Calculations on NiAl2 [Immm, no. 71] (-2.4% biaxial strain in the (001) plane) with DFT (PBEsol) yield a lowest ω_opt(Γ) (< 0 if imaginary) of 209.6 cm-1.
With r2SCAN meta-GGA, we obtain for Li3VO4 [Pnma] (+3% uniaxial strain along [001]) a maximum distance from O to its first-shell neighbors of 1.953 Å and a strain averaged over the two transverse directions of -0.733 %.
With DFT-LDA, we obtain for GeSi3C3Sn [P3m1, no. 156] a DOS near EF (about ±0.2 eV) of 0.138 states/eV per atom.
Calculations on lead(II) tungstate (PbWO4) [I4_1/amd, no. 141] with DFT (PBE) yield a mean atomic volume of 18 Å³ per atom. In experiments on PbWO4 (I41/a), the volume is 14.99 Å³/atom (290 K, diffraction).
With RPBE, we obtain for LiIn [Pm-3m] a DOS near EF (about ±0.2 eV) of 0.291 states/eV per atom and an average vF of 12.39 10⁵ m/s.
Calculations on InAlN2 [P3m1, no. 156] with DFT (PBE) yield a mean atomic volume of 13 Å³ per atom.
Calculations on Mo4SSe5Te2 [Pm] with PBE+rVV10L (remark: doubtful: it includes the strain energy of another functional's geometry) yield a formation enthalpy of -0.6 eV atom⁻¹.
With LDA (VWN), we obtain for Ta2Ru2IrCo3 [C2/m] a DOS near EF (about ±0.2 eV) of 0.983 states/eV per atom.